Computed values

Cr6Ta7 (R-3m, No. 166) was studied in r2SCAN, where its volume equals 15 Å³/atom.
TiW4 (R-3m, No. 166) was studied in r2SCAN, where its volume equals 16 Å³/atom.
SbSc4Te3 (I4/mmm, No. 139) was studied in r2SCAN, where its volume equals 26 Å³/atom.
Experiment gives Co3Sb4O6F6 (I-43m) a volume of 14.38 Å³/atom (293 K, diffraction). Co3Sb4O6F6 (R3) was studied in r²SCAN+U+rVV10, where its volume equals 14 Å³/atom.
HfIn3O6 (R-3, No. 148) was studied in r2SCAN, where its volume equals 14 Å³/atom.
In experiments on CaAl2Ge2 (P-3m1), the volume is 21.68 Å³/atom (293 K, diffraction). CaAl2Ge2 (P-3m1) was studied in r2SCAN, where its volume equals 22 Å³/atom.
Nb3S2 (Pnma, No. 62) was studied in r²SCAN+rVV10, where its volume equals 16 Å³/atom.
Within r²SCAN+rVV10, Al2Mg2S5 (P-3m1, No. 164) is found to have a volume of 20 Å³/atom.
BaCdF4 (I41/amd, No. 141) was studied in r²SCAN+rVV10, where its volume equals 16 Å³/atom.
Within r²SCAN+rVV10, GaSI (I41/a) is found to have a volume of 31 Å³/atom.
Within r2SCAN, chalcopyrite AlLiTe2 is found to have a volume of 30 Å³/atom.
CuSe7SiY3 (P63, No. 173) was studied in r2SCAN, where its volume equals 23 Å³/atom.
Measurements on GaO6Sr2Ta (I4/m) find a volume of 12.27 Å³/atom (298 K, diffraction). Within r2SCAN, GaO6Sr2Ta (I4/m, No. 87) is found to have a volume of 12 Å³/atom.
Within r²SCAN+rVV10, ordered CuGaTe0.5S1.5 (C2, No. 5) is found to have a volume of 20 Å³/atom.
As measured, O12S3Sc2 (R-3c) has a volume of 14.46 Å³/atom (diffraction). O12S3Sc2 (R-3, No. 148) was studied in r2SCAN, where its volume equals 15 Å³/atom.
C2Nb2Ta (R-3m, No. 166) was studied in r2SCAN, where its volume equals 13 Å³/atom.
GeS2F12 (Pnnm) was studied in r²SCAN+rVV10, where its volume equals 14 Å³/atom.
Nb3W5 (Im-3m) was studied in r2SCAN, where its volume equals 17 Å³/atom.
AgIn3Zr4 (I4/mmm, No. 139) was studied in r2SCAN, where its volume equals 21 Å³/atom.
Bi4La5Se (Immm, No. 71) was studied in r2SCAN, where its volume equals 35 Å³/atom.
Al4NiSr (Pmma, No. 51) was studied in r2SCAN, where its volume equals 19 Å³/atom.
Within r2SCAN, Na4Bi2O5 (P-1) is found to have a volume of 16 Å³/atom.
Within r²SCAN+rVV10, OPr2S2 (P21/c, No. 14) is found to have a volume of 22 Å³/atom.
Within r2SCAN, BaW2O4(AsO4)2 (P21/c) is found to have a volume of 15 Å³/atom.